Simulation summary

Formula & Symmetry & System & Method & Remark & Result & measured \\
\hline
Ti3TaO8 & P-4m2 & - & r2SCAN & - & calculated band gap 0.00 eV & - \\
Ni$_{4}$VO$_{8}$PF$_{2}$ & P2$_{1}$/c, monoclinic & - & r2SCAN & - & formation energy -1.95 eV/atom & - \\
V$_{2}$MgO$_{4}$ & I4$_{1}$/a, tetragonal & temperature: 600 & r²SCAN+U & without scattering by spins & lattice thermal conductivity in its best direction at 600 K by the Boltzmann equation in r2SCAN+U 15.04 W/(m K); mean lattice thermal conductivity with one isotope of each element at 600 K by the Boltzmann equation in r2SCAN+U 14.96 W/(m K); lattice thermal conductivity along a at 600 K by the Boltzmann equation in r2SCAN+U 14.85 W/(m K); lattice thermal conductivity along b at 600 K by the Boltzmann equation in r2SCAN+U 14.85 W/(m K); lattice thermal conductivity along c at 600 K by the Boltzmann equation in r2SCAN+U 15.04 W/(m K) & - \\
Al$_{4}$Ir & C2/m, monoclinic & - & r2SCAN & - & energy above competing phases 85 meV/atom; states at Fermi level 0.26 per eV per atom & - \\
rutile NbO2 & P42/mnm & - & r2SCAN & - & density 5.87 g/cm³; energy above competing phases 51 meV/atom; cohesive energy 6.78 eV/atom; states at Fermi level 0.48 per eV per atom & density 5.9 g/cm³ (rutile type); NbO2 (tetragonal, I41/a): cohesive energy 6.9272 eV per atom (0 K) \\
SnCaSe$_{2}$ & P4/mmm, tetragonal & - & HSE06 & - & volume 26.9 Å³/atom & - \\
SnZnNaSb & P2$_{1}$, monoclinic & - & r2SCAN & - & formation energy -0.24 eV/atom & - \\
Co$_{2}$ScB$_{2}$ & Imm2, orthorhombic & - & r2SCAN & - & magnetic moment 0.00 μB/atom & - \\
VB2O4 & Cc & - & r²SCAN+U & - & density 3.42 g/cm³; energy above competing phases 87 meV/atom & - \\
Sb4Te3Se3 & R3m & - & HSE06+D3 & - & calculated band gap 0.22 eV & Sb2Se1.5Te1.5 (alloy): optical gap 0.09 eV (optical properties) \\
SnTi$_{3}$O$_{8}$ & C2/m, monoclinic & (100) facet & r2SCAN & - & ionization potential 8.07 eV & - \\
CoBiSe & P2$_{1}$3, cubic & - & r²SCAN+rVV10 & - & density 10.13 g/cm³; energy above competing phases 83 meV/atom; cohesive energy 3.57 eV/atom & - \\
tetragonal perovskite TiSnO3 & P4mm & - & r²SCAN+U & - & formation energy -2.47 eV/atom & - \\
Co3Ga3O8 & R-3m & (0001) surface & r2SCAN & - & surface energy 1.69 J/m2 & - \\
Pt$_{4}$Mn$_{2}$Mg$_{3}$Sr$_{3}$O$_{18}$ & C2/m, monoclinic & temperature: 300 & Boltzmann equation in r²SCAN & - & mean width of the phonons, as a share of their frequency, in r2SCAN at 300 K 1.0 %; share of the lattice thermal conductivity that is tunnelling between modes at 300 K by the Boltzmann equation in r2SCAN 3.32 % & - \\
M-yttrium orthotantalate & - & - & DD-r²SCANH with spin-orbit coupling & - & calculated band gap 6.70 eV & band gap 5.0 eV (transmittance) \\
Mo$_{2}$TiC$_{2}$ & P-3m1, trigonal & - & r2SCAN & - & bulk modulus 283 GPa & - \\
Ni$_{3}$K$_{4}$Si$_{12}$P$_{8}$ & Pm-3n, cubic & - & r2SCAN & - & density 3.03 g/cm³; energy above competing phases 250 meV/atom; cohesive energy 3.90 eV/atom & - \\
IrSc$_{2}$Ba$_{3}$O$_{9}$ & P-3m1, trigonal & - & r2SCAN & - & largest atomic moment 1.12 μB; magnetisation 0.00 T; lead of parallel spins over the best other order -35 meV per magnetic atom & - \\
Ag$_{3}$CuMg$_{4}$Sb$_{4}$ & I-4c2, tetragonal & (112) facet & r²SCAN+rVV10 & may be polar & surface energy 0.79 J/m2 & - \\
Au$_{4}$Ag$_{3}$Pd$_{5}$ & P-4m2, tetragonal & (100) facet & r2SCAN & - & surface energy 1.41 J/m2 & - \\
Ta$_{2}$Zr$_{2}$HfO$_{11}$ & C2, monoclinic & - & r2SCAN & - & formation energy -3.44 eV/atom & - \\
BeSi3B21As3 & P1 & - & r²SCAN+rVV10 & - & formation energy 0.02 eV/atom & - \\
In$_{3}$Mg$_{3}$Pb$_{3}$Na$_{2}$KSe$_{12}$ & Imma, orthorhombic & (310) facet & r2SCAN & - & ionization potential 4.89 eV & - \\
hexagonal antiperovskite Ba$_{3}$SbN & - & - & HSE06 & - & calculated least direct gap 1.43 eV & - \\
InZr$_{2}$N & P6$_{3}$/mmc, hexagonal & - & r²SCAN+rVV10 & - & magnetic moment 0.00 μB/atom & - \\
Zn$_{2}$MgP$_{2}$ & P-3m1, trigonal & - & r²SCAN+rVV10 & - & volume 17.1 Å³/atom & - \\
Ba2SrC4N2 & P21/c & temperature: 300 & Boltzmann equation in r²SCAN & - & mean lattice thermal conductivity at 300 K by the Boltzmann equation in r2SCAN 1.29 W/(m K); lattice thermal conductivity in its worst direction at 300 K by the Boltzmann equation in r2SCAN 1.21 W/(m K); ratio of the best direction's lattice thermal conductivity to the worst's at 300 K by the Boltzmann equation in r2SCAN 1.14; mean width of the phonons, as a share of their frequency, at 300 K by the Boltzmann equation in r2SCAN 5.38 %; share of the lattice thermal conductivity that is tunnelling between modes at 300 K by the Boltzmann equation in r2SCAN 19.67 % & - \\
Y$_{4}$SbTe$_{3}$ & Pm-3m, cubic & - & phonons alone in r²SCAN, at 300 K & - & mean free path of electrons at 300 K in r2SCAN 4.5 nm & - \\
HgBi$_{2}$O$_{4}$ & C2/m, monoclinic & - & a fit to the RPA's screening (on r²SCAN's bands) & - & inverse range of the screening 1.31 Å⁻¹ & - \\
MoNb$_{2}$SiTe$_{6}$ & Pnma, orthorhombic & temperature: 300 & r²SCAN+rVV10 & - & lattice thermal conductivity along c at 300 K by the Boltzmann equation in r2SCAN 13.29 W/(m K) & - \\
CoTa$_{4}$Ge & P4/mcc, tetragonal & - & r2SCAN & - & magnetic moment 0.00 μB/atom & - \\